Computed values

Ga<sub>3</sub>Hf<sub>5</sub> [P6<sub>3</sub>/mcm] by PET-OMAD-S (machine-learned potential) → energy of formation -0.47 eV per atom [measured: formation enthalpy -363.2 kJ/mol (298 K, direct synthesis calorimetry)]
BeMg<sub>4</sub>Te<sub>5</sub> [I-4] by r2SCAN meta-GGA → energy of formation -0.92 eV per atom
Au<sub>5</sub>Ba<sub>2</sub>PSb<sub>2</sub> [P-4m2] by HSE06 hybrid DFT (remark: doubtful) → density of states within about 0.2 eV of the Fermi level 0.239 states/eV per atom
MnFe4Co4Ni [P4mm], -1.5% uniaxial strain along [110] by GAM → net moment 2.10 μB per atom
Hf<sub>4</sub>MoTi [Amm2], 4 GPa by PET-MAD-S 1.6 (machine-learned potential) → volume 19.6 Å³ per atom
Sr2YTaO6 [P21/c], at 12 GPa by HSE06 hybrid DFT → calculated smallest direct gap 5.663 eV [measured: Sr2YTaO6 (P21/c) at ambient pressure: optical gap 4.7 eV (at room temperature, from the onset of optical absorption)]
BaAsBS4 [C2/m] by PET-MAD-S 1.6+D3(BJ) (machine-learned potential) (remark: without LO-TO splitting) → top optical phonon 956 cm⁻¹
La<sub>2</sub>LiMgRh<sub>2</sub>Si<sub>4</sub> [C222] by GGA-PBEsol → energy of formation -0.75 eV per atom
Zr2TiCrS8 [P-3m1], on the lattice of Zr2TiTaS8 by PBEsol+DMFT → largest lasting moment of a d shell in the paramagnet 2.705 μB, largest instantaneous moment of a d shell 3.049 μB
MnZn<sub>2</sub> [Pmn2<sub>1</sub>] by PBEsol+DMFT → largest lasting moment of a d shell in the paramagnet 2.751 μB, largest instantaneous moment of a d shell 3.071 μB
MgIn2SiTeSe3 [Cm] by GGA-PBEsol → reflectance at 589 nm 41.37 %, refractive index at 589 nm 4.222, extinction coefficient at 589 nm 1.238, refractive index at 193 nm 1.369, extinction coefficient at 193 nm 2.166
Au<sub>2</sub>InSc<sub>3</sub> [P4/mmm] by HSE06 hybrid DFT (remark: doubtful: it includes the strain energy of another functional's geometry) → energy of formation -0.73 eV per atom